Computed values

Task: estimate the DFT-HSE06 result for SnHgZn2S4 (I-42m).
Answer: cell parameter a 5.703 Å, c 12.02 Å, crystallographic density Dx 4.913 g/cc, mean nearest-neighbour (NN) spacing 2.453 Å, distance from zinc to the closest atom in its first coordination shell 2.382 Å and maximum distance from Zn to its first-shell neighbors 2.382 Å

Task: estimate the r2SCAN+D3(BJ) result for Hf3PtS8 (P-3m1).
Answer: cell parameter a 3.597 Å, c 22.80 Å, crystallographic density Dx 6.414 g/cc and mean nearest-neighbour (NN) spacing 2.496 Å

Task: estimate the DFT-r2SCAN result for Ba3Cu4Sb4 (C2/m) (at 2 GPa).
Answer: cell parameter a 26.63 Å, unit-cell edge length b 4.564 Å, c 4.752 Å, crystallographic density Dx 6.735 g/cc, mean nearest-neighbour (NN) spacing 2.806 Å and distance from antimony to the closest atom in its first coordination shell 2.552 Å

Q: What does DFT-r2SCAN give for tetragonal YMn2Co2 (I4/mmm, #139) (-0.5% isotropic strain within the (110) plane) (remark: doubtful)?
A: The cell parameter a is 3.910 Å, the c is 10.11 Å, the crystallographic density Dx is 6.808 g/cc, the mean nearest-neighbour (NN) spacing is 2.426 Å, the distance from yttrium to the closest atom in its first coordination shell is 2.956 Å and the maximum distance from Y to its first-shell neighbors is 3.194 Å.

Q: What does DFT-PBEsol give for CsCl-type ThBi?
A: The cell parameter a is 3.886 Å, the crystallographic density Dx is 12.47 g/cc, the mean nearest-neighbour (NN) spacing is 3.366 Å and the minimum Bi–neighbor distance d_min is 3.366 Å.
As measured, it has a = 3.909 Å (quoted from Borzone et al.).

Task: estimate the DFT-r2SCAN result for Hg3Zn5S5Se3 (P3m1) (+1% biaxial strain in the (0001) plane).
Answer: cell parameter a 4.031 Å, c 26.52 Å, crystallographic density Dx 5.899 g/cc, mean nearest-neighbour (NN) spacing 2.423 Å, distance from zinc to the closest atom in its first coordination shell 2.322 Å and maximum distance from Zn to its first-shell neighbors 2.470 Å

Task: estimate the DFT-r2SCAN result for monoclinic RbInI4O12 (C2, #5).
Answer: cell parameter a 13.20 Å, unit-cell edge length b 5.555 Å, c 9.010 Å, crystallographic density Dx 4.823 g/cc, mean nearest-neighbour (NN) spacing 1.884 Å and angle β between the conventional lattice vectors a and c 110.4 °

Q: What does DFT-r2SCAN give for tetragonal Ti4ZnRh (P4/nmm, #129) (at 4 gigapascals)?
A: The cell parameter a is 3.026 Å, the c is 20.01 Å, the crystallographic density Dx is 6.518 g/cc, the mean nearest-neighbour (NN) spacing is 2.687 Å, the distance from rhodium to the closest atom in its first coordination shell is 2.660 Å and the maximum distance from Rh to its first-shell neighbors is 2.661 Å.

Q: What does DFT-PBEsol give for infinite-layer GdNiO2?
A: The cell parameter a is 3.816 Å, the c is 3.161 Å, the crystallographic density Dx is 8.946 g/cc, the mean nearest-neighbour (NN) spacing is 2.050 Å, the distance from nickel to the closest atom in its first coordination shell is 1.908 Å and the maximum distance from Ni to its first-shell neighbors is 1.908 Å.

Task: estimate the DFT-HSE06 result for trigonal Pb3P2Se6 (P-3, #147).
Answer: cell parameter a 7.363 Å, c 6.761 Å, crystallographic density Dx 6.054 g/cc, mean nearest-neighbour (NN) spacing 2.489 Å, distance from phosphorus to the closest atom in its first coordination shell 2.265 Å and maximum distance from P to its first-shell neighbors 2.265 Å

Q: What does DFT-r2SCAN give for TaVAl6 (Cmmm) (+1% biaxial strain in the (010) plane)?
A: The cell parameter a is 5.418 Å, the unit-cell edge length b is 16.03 Å, the c is 8.464 Å, the crystallographic density Dx is 5.335 g/cc, the mean nearest-neighbour (NN) spacing is 2.663 Å and the distance from vanadium to the closest atom in its first coordination shell is 2.621 Å.

Task: estimate the DFT-r2SCAN result for monoclinic CaIn2SiO6 (Cc, #9).
Answer: cell parameter a 10.78 Å, unit-cell edge length b 9.129 Å, c 5.585 Å, crystallographic density Dx 5.002 g/cc, mean nearest-neighbour (NN) spacing 1.897 Å and angle β between the conventional lattice vectors a and c 108.0 °

Task: estimate the DFT-r2SCAN result for cubic Cr (Pm-3n, #223).
Answer: cell parameter a 4.493 Å, crystallographic density Dx 7.618 g/cc and mean nearest-neighbour (NN) spacing 2.313 Å
As measured, Cr (Pm-3n) has a = 4.588 Å (Cr3Si type) and a density of 7.152 g/cm³ (Cr3Si type).

Q: What does DFT-PBEsol give for D019 Fe3Ga (-3% isotropic strain within the (0001) plane)?
A: The cell parameter a is 4.941 Å, the c is 4.179 Å, the crystallographic density Dx is 8.919 g/cc, the mean nearest-neighbour (NN) spacing is 2.412 Å, the distance from gallium to the closest atom in its first coordination shell is 2.471 Å and the maximum distance from Ga to its first-shell neighbors is 2.555 Å.

Q: What does HSE06+D3 give for hexagonal ZrS2 (P63mc, #186)?
A: The cell parameter a is 3.663 Å, the c is 12.13 Å, the crystallographic density Dx is 3.661 g/cc, the mean nearest-neighbour (NN) spacing is 2.556 Å, the distance from zirconium to the closest atom in its first coordination shell is 2.556 Å and the maximum distance from Zr to its first-shell neighbors is 2.556 Å.
As measured, ZrS2 (phase not stated) has a density of 3.87 g/cm³ (hexagonal).

Task: estimate the DFT-HSE06 result for monoclinic Na2CN2 (C2/m, #12) (+1% isotropic strain within the (001) plane).
Answer: cell parameter a 5.065 Å, unit-cell edge length b 5.038 Å, c 5.563 Å, crystallographic density Dx 2.149 g/cc, mean nearest-neighbour (NN) spacing 1.699 Å and distance from nitrogen to the closest atom in its first coordination shell 1.232 Å

Task: estimate the r2SCAN+D3(BJ) result for C12H16CdN2S8 (C2/m) (+1.6% biaxial strain in the (010) plane).
Answer: cell parameter a 16.94 Å, unit-cell edge length b 7.722 Å, c 9.491 Å, crystallographic density Dx 1.727 g/cc, mean nearest-neighbour (NN) spacing 1.313 Å and distance from nitrogen to the closest atom in its first coordination shell 1.334 Å

Task: estimate the DFT-r2SCAN result for SrZn2Sn2 (P21/m).
Answer: cell parameter a 4.678 Å, unit-cell edge length b 4.594 Å, c 11.32 Å, crystallographic density Dx 6.226 g/cc, mean nearest-neighbour (NN) spacing 2.848 Å and angle β between the conventional lattice vectors a and c 90.96 °

Task: estimate the DFT-PBEsol result for tetragonal LiSr2AgO4 (P4/mmm, #123).
Answer: cell parameter a 5.682 Å, c 3.370 Å, crystallographic density Dx 5.404 g/cc and mean nearest-neighbour (NN) spacing 2.159 Å

Q: What does DFT-PBEsol give for monoclinic Ag2CuAl2 (C2/m, #12)?
A: The cell parameter a is 8.707 Å, the unit-cell edge length b is 3.794 Å, the c is 6.243 Å, the crystallographic density Dx is 7.428 g/cc, the mean nearest-neighbour (NN) spacing is 2.690 Å and the angle β between the conventional lattice vectors a and c is 133.7 °.

Q: What does r2SCAN+rVV10 give for MoOBr2 (C2/m) (+1.2% biaxial strain in the (100) plane)?
A: The cell parameter a is 13.73 Å, the unit-cell edge length b is 3.811 Å, the c is 6.903 Å, the crystallographic density Dx is 5.190 g/cc, the mean nearest-neighbour (NN) spacing is 2.247 Å and the distance from oxygen to the closest atom in its first coordination shell is 1.906 Å.

Task: estimate the DFT-r2SCAN result for antifluorite Mg2Si (uniaxially strained by +0.8% along [111]).
Answer: cell parameter a 6.339 Å, crystallographic density Dx 2.000 g/cc, mean nearest-neighbour (NN) spacing 2.740 Å, distance from silicon to the closest atom in its first coordination shell 2.740 Å, maximum distance from Si to its first-shell neighbors 2.760 Å and mean ε_trans -0.129 %
When unstrained Mg2Si (anti-fluorite, Fm-3m) is measured, a = 6.391 Å. When unstrained Mg2Si (fluorite, Fm-3m) is measured, the density is 1.95 g/cm³ (calculated from lattice constant).

Task: estimate the DFT-r2SCAN result for tetragonal Nb2MoRu (P4/mmm, #123).
Answer: cell parameter a 3.193 Å, c 6.378 Å, crystallographic density Dx 9.778 g/cc and mean nearest-neighbour (NN) spacing 2.759 Å

Q: What does r2SCAN+rVV10 give for monoclinic Ge2TeSe6 (C2/m, #12)?
A: The cell parameter a is 16.20 Å, the unit-cell edge length b is 3.706 Å, the c is 7.633 Å, the crystallographic density Dx is 5.590 g/cc, the mean nearest-neighbour (NN) spacing is 2.591 Å and the angle β between the conventional lattice vectors a and c is 104.4 °.